DFT results

Sc<sub>5</sub>Sb<sub>4</sub>Se (I4/m, No. 87)
functional: PBEsol
volume: 24 Å³ per atom

CaYAgS<sub>3</sub> (P2<sub>1</sub>/m, No. 11), v<sub>Ag</sub><sup>×</sup>, 24-atom cell
functional: r²SCAN
mean outward shift of the defect site's first shell of neighbours: -0.178 Å
largest shift of a host atom: 0.403 Å

Rb<sub>4</sub>Ag<sub>2</sub>As<sub>2</sub>SeS<sub>7</sub> (P1, No. 1), far pair
functional: AM05
remark: doubtful: it includes the strain energy of another functional's geometry
interaction energy of the pair (negative for attraction): 0.000 eV

LiSr<sub>2</sub>CuO<sub>4</sub> (P4/mmm, No. 123), v<sub>Cu</sub><sup>×</sup>, 32-atom cell
functional: vdW-DF2
remark: doubtful: the moment doesn't fit the electron count, so bands are partly filled on this k-mesh
net spin moment of the cell: 2.778 μB
largest spin moment on one atom: 0.381 μB

In<sub>4</sub>ClI<sub>3</sub> (Cmmm, No. 65), Br<sub>Cl</sub>, 1 in 4
functional: HISS
calculated widest gap near the Fermi level: 1.671 eV
calculated gap between filled and empty levels: 1.671 eV

Mn6Co5Ga (Cmmm), (010) surface, 18.1 Å film
functional: HSE06
magnetic moment: 2.5 μB per atom

TiAuAl (11-20) (P-6m2, No. 187), 8.7 Å film
functional: MS-B86bl
calculated band gap: 0.0 eV

BaCu<sub>4</sub>P<sub>2</sub> (10-11) (R-3m, No. 166), 6.9 Å film
functional: LDA
remark: doubtful: it includes the strain energy of another functional's geometry
surface energy: 1.0 J/m²

SnGe<sub>4</sub> (101) (I4<sub>1</sub>/a, No. 88), 9.9 Å film, hydrogen-capped
functional: PBEsol+D3(BJ)
remark: doubtful: it includes the strain energy of another functional's geometry
surface energy relative to the bulk and H2 molecules: 0.645 J/m²

NiAgF<sub>2</sub> (11-20) (R-3m, No. 166), 4.4 Å film
functional: PBEsol
largest spin moment on one atom: 1.641 μB

AgBSe<sub>2</sub> (P-1, No. 2)
functional: N12-SX
calculated smallest direct gap: 1.841 eV
hole mass (harmonic mean over directions): 0.709 m_e

Ca<sub>2</sub>Pd<sub>4</sub>CuAs<sub>3</sub> (P-4m2, No. 115), v<sub>Pd</sub><sup>×</sup> (site 1 of 3), 30-atom cell, from the pure elements
functional: BEEF-vdW
remark: doubtful: it includes the strain energy of another functional's geometry
formation energy: 0.7 eV

TaPt<sub>3</sub>Se<sub>8</sub> (P-3m1, No. 164), Cl<sub>Se</sub> (site 2 of 4), 1 in 24
functional: r²SCAN
density of states within about 0.4 eV of the Fermi level: 0.337 states/eV per atom

Pt3ZrTeSe7 (P3m1), neutral Te-on-Se antisite (site 6 of 7), 36-atom cell
functional: GFN1-xTB (tight binding)
density of states within about 0.4 eV of the Fermi level: 0.576 states/eV per atom

Mn<sub>2</sub>TiCrTe<sub>6</sub> (R3, No. 146), Te<sub>Mn</sub><sup>×</sup> (next to 6 Te and 1 Ti), 30-atom cell, from the pure elements
functional: PET-OMat-S (machine-learned potential)
formation energy: 1.5 eV

TiNi<sub>2</sub>Al (110) (Fm-3m, No. 225), 6.2 Å film
functional: SevenNet-l3i5 (machine-learned potential)
surface energy: 1.6 J/m²

Sn2GeSi9 (P3m1), As substituting for Ge, 1 in 4
functional: r²SCAN
lattice constant a: 3.970 Å
lattice constant c: 19.78 Å
mean distance from the doped site to its 4 nearest neighbours: 2.560 Å
change in volume per atom: 0.003 %

SrCo<sub>2</sub>Ga<sub>5</sub> (100) (Immm, No. 71), 4.0 Å film
functional: HSE12
work function: 3.2 eV

MgTeMoO<sub>6</sub> (P2<sub>1</sub>2<sub>1</sub>2, No. 18)
functional: r²SCAN+rVV10
volume: 13 Å³ per atom
measured: volume 13.12 Å³/atom (296 K, diffraction)

CoAsO<sub>4</sub> (Pnc2, No. 30), Ir<sub>Co</sub>, 1 in 4
functional: optB88-vdW
calculated gap between filled and empty levels: 0.000 eV

monoclinic Y<sub>2</sub>O<sub>3</sub> (C2/m, No. 12), Sc<sub>Y</sub> (site 1 of 3), 1 in 18
functional: HSE06
remark: doubtful: it includes the strain energy of another functional's geometry
substitution energy: 0.5 eV

HfTaC2 (P4/nmm), (100) surface, 9.6 Å film
functional: HSE12s
calculated band gap: 0.0 eV

NaBeP (P6<sub>3</sub>/mmc, No. 194), Na<sub>Be</sub><sup>×</sup>, 54-atom cell, from the pure elements
functional: HSE06
remark: doubtful: it includes the strain energy of another functional's geometry
formation energy: 2.9 eV

In2AlTe4 (I-42m)
functional: r²SCAN
remark: doubtful: it relaxed to a cell whose proportions differ from the given one's by over 8%
volume: 36 Å³ per atom

TiIr<sub>2</sub>RhAl<sub>4</sub> (11-20) (R-3m, No. 166), 4.3 Å film
functional: PBEsol
remark: not the ground state
magnetic moment: 0.0 μB per atom

A15 Cr<sub>3</sub>Ge, Mn<sub>Ge</sub>, 1 in 8
functional: r²SCAN
remark: doubtful
net spin moment of the cell: 2.656 μB

PbGe<sub>2</sub>F<sub>6</sub> (C2/m, No. 12), Pb<sub>i</sub><sup>×</sup>, 36-atom cell
functional: DSH
calculated gap between filled and empty levels: 2.362 eV

Hf<sub>6</sub>O (R-3, No. 148), v<sub>Hf</sub><sup>×</sup>, 28-atom cell
functional: r²SCAN
mean outward shift of the defect site's first shell of neighbours: 0.102 Å
largest shift of a host atom: 0.102 Å

Mg<sub>3</sub>YZn<sub>3</sub> (P6<sub>3</sub>/m, No. 176)
functional: r²SCAN+D3(BJ)-ATM
density of states within about 0.4 eV of the Fermi level: 0.356 states/eV per atom

Zr8C3N4 (C2/m), neutral Zr vacancy (next to 3 C and 3 N), 30-atom cell, from the pure elements
functional: r²SCAN
formation energy: 6.4 eV

RbAlS2 (Ama2), (110) surface, 13.1 Å film
functional: r²SCAN+SOC
remark: doubtful: it includes the strain energy of another functional's geometry
surface energy: 0.6 J/m²

chalcopyrite CuInTe<sub>2</sub>
functional: HISS+SOC
calculated widest gap near the Fermi level: 1.213 eV
calculated gap between filled and empty levels: 1.213 eV
measured: band gap 0.95 eV